| Crystal | Symmetry | experimental value | Functional | Result |
|---|---|---|---|---|
| PbHfF7 | P1 | - | r2SCAN meta-GGA | calculated E_g^dir 2.30 eV |
| KFe4O7 | P312 | - | r2SCAN+U | ρ 3.95 g/cm^3; ΔE vs. competing phases 27 meV per atom; electronic DOS g(E_F) 0.28 per eV per atom |
| cesium nickel palladium chloride (Cs₄Ni₃PdCl₁₂) | Im3̄m | - | r2SCAN+U+rVV10 | enthalpy of formation -1.48 eV/atom |
| barium calcium titanium nitride (BaCaTi₂N₄) | P4/nmm | - | r2SCAN meta-GGA | volume 14.8 Å3/atom |
| Hf3OsC2 | P-3m1 | - | r2SCAN meta-GGA | site magnetic moment (max.) 0.03 μB; volume magnetization μ_0M 0.03 T; abs((N_↑ − N_↓)/(N_↑ + N_↓)) at E_F 5 %; energy by which FM order is favored over the best competing order 2 meV per magnetic atom |
| epsilon-Ag3Sn | Pmmn | Young's modulus 75 GPa (nanoindentation) | r2SCAN meta-GGA | rigidity modulus 26 GPa; Young's modulus of elasticity 72 GPa |
| Mg2SiSe4 | I-4 | - | r2SCAN+rVV10 | enthalpy of formation -1.01 eV/atom |
| barium manganese nickel antimonide (Ba₂Mn₂NiSb₄) | P4mm | - | DFT (PBE) | magnetic moment per atom 0.00 Bohr magnetons per atom |